DFT results

Formula, Symmetry, Case, Theory, Remark, Result, experimental value
Al5V2, "P4/mbm, #127", -0.5% axial strain in the [100] direction, PBEsol, -, "electronic DOS in a window of about ±0.4 eV centered on the Fermi energy 0.595 states/eV per atom; E(ε) − E(0) 0.258 meV atom⁻¹; σ (uniaxial, tension positive) -1.127 GPa", -
dicalcium ruthenate, "Cmce, #64", +1.5% axial strain in the [010] direction, LDA, -, electronic DOS in a window of about ±0.4 eV centered on the Fermi energy 0.469 states/eV per atom; spin polarization around the Fermi energy -7.27 %; maximum site-projected spin moment 0.659 μB, "unstrained Ca2RuO4 (S-Pbca (insulating)): ordered moment 1.3 μB (for Ru, neutron powder diffraction)"
Co7Mo4Nb2, "R3m, #160", -, PBE, -, electronic DOS in a window of about ±0.4 eV centered on the Fermi energy 1.226 states/eV per atom; spin polarization around the Fermi energy -2.96 %; maximum site-projected spin moment 0.710 μB, -
Mo2NbO10Ti, "P4mm, #99", -, PBE, doubtful, electronic DOS in a window of about ±0.4 eV centered on the Fermi energy 0.191 states/eV per atom, -
InBNP, Amm2, -, r2SCAN+rVV10, -, electronic DOS in a window of about ±0.4 eV centered on the Fermi energy 0.204 states/eV per atom, -
Ag5CuSn6, "P-3m1, #164", "(0001) biaxial strain, ε = -0.5%", vdW-DF-cx, -, electronic DOS in a window of about ±0.4 eV centered on the Fermi energy 0.356 states/eV per atom; mean in-plane stress (negative in compression) -0.613 GPa, -
CPbSnV, "P3m1, #156", -, LDA, -, electronic DOS in a window of about ±0.4 eV centered on the Fermi energy 0.661 states/eV per atom, -
CN2Ta3, "C2/m, #12", +0.5% axial strain in the [100] direction, optB88-vdW, -, electronic DOS in a window of about ±0.4 eV centered on the Fermi energy 0.360 states/eV per atom, -
HfS8V2Zr, "P2/m, #10", ISPIN = 1, r2SCAN+rVV10, doubtful, electronic DOS in a window of about ±0.4 eV centered on the Fermi energy 0.547 states/eV per atom, -
HgAgBrI, P3m1, at 6 GPa, revTPSS, doubtful, electronic DOS in a window of about ±0.4 eV centered on the Fermi energy 0.522 states/eV per atom, -
4Hb-tantalum(IV) selenide, "P6_3/mmc, #194", "(0001) biaxial strain, ε = -3.6%", PBE, -, electronic DOS in a window of about ±0.4 eV centered on the Fermi energy 0.494 states/eV per atom, -
selenospinel CuRh2Se4, -, under 15 GPa pressure, r²SCAN, -, electronic DOS in a window of about ±0.4 eV centered on the Fermi energy 0.398 states/eV per atom, -